Computed values

DFT-r2SCAN predicts that CdSnGe2O7 (C2) (-1.6% biaxial strain in the (001) plane) has a mean electron effective mass of 0.27 m_e. DFT-r2SCAN gives Cd3HgZn2S6 (Cm) (+1.2% uniaxial strain along [100]) a mean electron effective mass of 0.15 m_e. DFT-PBEsol gives hexagonal Zn$_2$InGaO$_5$ (P6$_3$/mmc, no. 194) ((0001) plane strained biaxially by +3%, remaining dimensions unchanged) a mean electron effective mass of 0.17 m_e. In experiments on unstrained Zn2InGaO5 (P63/mmc), the electron mass is 0.2 m_e (Seebeck coefficient against carrier density). r2SCAN+rVV10 gives Sc2GeSiO7 (Cm) (-1.6% biaxial strain in the (001) plane) a mean electron effective mass of 2.30 m_e.